Calculated properties

Ti2GeO6 [Ibam] | DFT-HSE06 | calculated minimum vertical gap between the valence and conduction bands 5.62 eV | calculated Eg^SOC 5.62 eV | crystallographic density Dx 2.48 g cm⁻³ | E_compound − E_competing phases 52 meV per atom
Ga2SiTe [P-4m2] | DFT-HSE06 | calculated minimum vertical gap between the valence and conduction bands 1.74 eV
GaZn2RbS4 [No. 15] | DFT-HSE06 | calculated minimum vertical gap between the valence and conduction bands 3.52 eV
cation-ordered wurtzite WZn3N4 | DFT-HSE06 | calculated minimum vertical gap between the valence and conduction bands 4.04 eV | calculated Eg^SOC 3.83 eV | crystallographic density Dx 7.36 g cm⁻³ | E_compound − E_competing phases -126 meV per atom; vs experiment: band gap = 4.0 eV (powder, diffuse reflectance)
Ga3Mg3N5 [No. 160] | DFT-HSE06 | calculated minimum vertical gap between the valence and conduction bands 2.30 eV | calculated Eg^SOC 2.29 eV | crystallographic density Dx 4.52 g cm⁻³ | E_compound − E_competing phases 59 meV per atom
AlAgP2S6 [No. 5] | DFT-HSE06 | calculated minimum vertical gap between the valence and conduction bands 3.17 eV
Sc3Bi5O12 [No. 217] | DFT-HSE06 | calculated minimum vertical gap between the valence and conduction bands 3.78 eV
WCu2Te4 [No. 121] | DFT-HSE06 | calculated minimum vertical gap between the valence and conduction bands 1.23 eV